Simulation summary

When an ordered AgGaSe1.5S0.5(20-1) slab in C2 (Ag termination above S, from the bulk band edges) is calculated with HSE06, the electron affinity is 4.3 eV.

We ran r2SCAN on AsCoRh in Pnma and found that its volume is 13 Å³ per atom. Measurements on it find a volume of 12.99 Å³/atom (diffraction).

We ran HSE06 on a skutterudite iridium triarsenide(110) slab (a half-occupied layer of As termination above 2 As, from the bulk band edges) and found that its ionization energy is 4.5 eV.

We ran r2SCAN with HSE06 band edges on a silicon-on-aluminum substitution in Al4BaS7 in Pmn21 (4b position, fractional coordinates 0.12, 0.67, 0.4, optimal growth conditions for forming the defect) and found that its formation energy with Fermi level at valence band top (charge +1) is -1.75 eV, its formation energy with Fermi level at valence band top (charge 0) is 1.22 eV and its formation energy with Fermi level at valence band top (charge -1) is 4.64 eV.